First-principles data

| compound | space group | case | experimental value | theory | remark | result |
|---|---|---|---|---|---|---|
| PbSrSn2O6 | #123 | - | - | r2SCAN | - | calculated direct band gap 3.148 eV |
| β-quartz silica | - | (0001) biaxial strain, ε = +2% | unstrained SiO2 (P42/mnm): optical gap = 8.75 eV (single crystal, 290 K, optical absorption threshold) | PBEsol | - | calculated direct band gap 5.788 eV |
| lithium niobate (LiNbO3) | #148 | R3-ordered, unlike-pair fraction 57% | - | PBE | doubtful: it includes the strain energy of another functional's geometry | energy difference ΔE with respect to the R3c ordered configuration 111.0 meV per atom |
| MgV2Nb2O9 | Cmc21 | - | - | PBE+U | - | largest local magnetic moment (spin contribution) 1.880 μ_B |
| ordered VSe0.5S0.5 | #12 | - | - | PW91 | doubtful: it includes the strain energy of another functional's geometry | E_f -0.71 eV atom⁻¹ |
| lanthanum aluminate (LaAlO3) | #74 | shear strain of +2.25% between the [100] and [010] directions | - | PBEsol | - | strain-induced change in total energy 1.741 meV per atom; shear component of the stress tensor 2.731 GPa |
| CoAuAg2 | #25 | - | - | optB88-vdW | - | cell volume per atom 16.2 Å³/atom |
| carbon (C) | - | atomically thin sheet, uniaxially strained in-plane by +2.4%, normal to a shortest lattice vector | - | PBEsol | - | strain-induced change in total energy 15.51 meV per atom; σ_2D (uniaxial, tensile positive) 7.845 N/m |
| ordered Sn0.5Ge0.25Si0.25O2 | #5 | ε = +3% along [100], all other strain components zero | - | HSE06@PBE | - | calculated energy band gap 4.46 eV |
| Fe3MnPt3Ni5 | #47 | - | - | PBEsol | - | average DOS within approximately ±0.4 eV of the Fermi level 0.936 states/eV per atom; spin polarization near the Fermi level -44.34 %; largest local magnetic moment (spin contribution) 3.272 μ_B |
| ScInSe3 | P3m1 | - | - | GW (G₀W₀@PBE) | - | calculated energy band gap 1.92 eV |
| ScCu2AlO4 | C2/m | +1.5% biaxial strain in the (001) plane | - | SevenNet-l3i5 (machine-learned potential) | - | cell volume per atom 11.8 Å³/atom |
| ordered PbS0.5Se0.5 | #166 | (11-20) biaxial strain, ε = +2% | - | PET-OMAD-S (machine-learned potential) | - | cell volume per atom 27.7 Å³/atom |
| BaMg2As2 | #164 | lattice fixed to that of BaMg2P2 | - | r2SCAN | - | calculated direct band gap 1.981 eV |
| Mn2FeCo3Ni6 | #25 | (001) biaxial strain, ε = +1.6% | - | PBEsol | - | average DOS within approximately ±0.4 eV of the Fermi level 1.130 states/eV per atom; spin polarization near the Fermi level -22.30 %; largest local magnetic moment (spin contribution) 3.155 μ_B |
| PtCuAl3 | #156 | ε_biax = +2% in the (0001) plane, all other strains zero | - | EAM (force field) | doubtful: it relaxed to a cell whose proportions differ from the given one's by over 8%; without LO-TO splitting | highest phonon wavenumber at q = 0 (without LO–TO splitting) 309 cm^-1 |
| ordered W0.25Mo0.75O3 | #6 | +2.4% uniaxial deformation along [100] | - | r2SCAN+rVV10 | - | calculated energy band gap 2.12 eV |
| NiAs-type CuSn | P63/mmc | - | - | r2SCAN | - | average DOS within approximately ±0.2 eV of the Fermi level 0.299 states/eV per atom; mean Fermi speed 11.76 10⁵ m/s |
| ordered ReS1.25Se0.75 | #6 | - | - | PBEsol | - | average DOS within approximately ±0.4 eV of the Fermi level 0.295 states/eV per atom |
| MgPbSn2O6 | #123 | - | - | PBEsol | - | m_e* 0.26 m_e |
| wurtzite magnesium oxide | #186 | (11-20) biaxial strain, ε = +1% | unstrained MgO (Fm-3m): volume = 9.31 Å³/atom (296 K, diffraction) | r2SCAN | - | cell volume per atom 11.8 Å³/atom |
| FeCoB | Amm2 | -3% uniaxial strain along [100] | - | PBE | - | maximum distance from Fe to its first-shell neighbors 2.738 Å; average transverse strain 0.983 % |
| HfOs | #221 | - | - | PW91 | - | average DOS within approximately ±0.2 eV of the Fermi level 0.142 states/eV per atom |
| ordered AlP0.5Sb0.375As0.125 | #160 | ε_biax = -4.5% in the (0001) plane, all other strains zero | - | HSE06 | doubtful: it includes the strain energy of another functional's geometry | strain-induced change in total energy 64.14 meV per atom |